Formula; Symmetry; System; Theory; Remark; Result; experimental value
ordered InTe0.5Se0.5; R3m, no. 160; pressurized to 2 GPa; PBE+D3(BJ); -; volume 30 Å³ per atom; -
gallium niobate (GaNbO4); I-4m2, no. 119; -; PBEsol0; -; computed smallest direct gap 4.176 eV; -
MgZnO2; R-3m; -2.4% uniaxial strain along [1-100]; DFT-PBEsol; -; "lowest optical phonon at the zone centre (negative if imaginary) 152.2 cm⁻¹; mean electronic relative permittivity 4.004; long-wavelength refractive index (mean over directions) 2.001"; -
Mo2CoS4; C2/m, no. 12; (010) biaxial strain, ε = +1%; DFT-PBE; -; "lattice constant a 12.51 Å; lattice constant b 3.184 Å; lattice constant c 5.979 Å; density 5.820 g/cm³; mean distance to the nearest neighbour 2.344 Å; shortest distance from Co to its first shell of neighbours 2.331 Å"; Mo2CoS4 (C2/m): a = 13.091, b = 3.277, c = 5.897 Å (diffraction, on the paper's own axes)
MnHg3OF6; P63mc, no. 186; -; PBE+U; -; largest spin moment on one atom 4.640 μB; -
Au3Cu3Sn2; P-6m2; -; revPBE+SOC; doubtful: it includes the strain energy of another functional's geometry; energy of formation 0.0 eV per atom; -
Pb3TiZr2O9; Cmmm; -; DFT-PBEsol; -; energy of formation -2.5 eV per atom; -
titanium orthosilicate (TiSiO4); P-3m1, no. 164; pressurized to 4 GPa; DFT-PBE; -; mean electron mass 1.26 electron masses; -
NbMnFe4; P-6m2; -; DFT-PBE; -; net moment 1.7 μB per atom; -
scandium niobate (ScNbO4); P-4m2, no. 115; -; DFT-r2SCAN; -; hole mass (harmonic mean over directions) 1.380 m_e; -
Na6BiAs; P4/mmm, no. 123; -; MACE-MPA-0 (machine-learned potential); -; energy of formation -0.4 eV per atom; -
corundum-type lutetium sulfide; -; -2% uniaxial deformation along [11-20]; DFT-PBEsol; -; volume 23 Å³ per atom; -
Ti2MoFe; P2/m, no. 10; +1% uniaxial deformation along [001]; DFT-PBE; -; net moment 0.1 μB per atom; -
CsNaCl2; Cmcm; -; DFT (LDA); -; hole mass (harmonic mean over directions) 1.388 m_e; -
V8Mn2O15F5; Amm2, no. 38; -; PBE+U; -; net moment 0.6 μB per atom; -
L12 PdFe3; -; -; LDA (VWN); doubtful; mean Fermi velocity 2.802 10⁵ m/s; -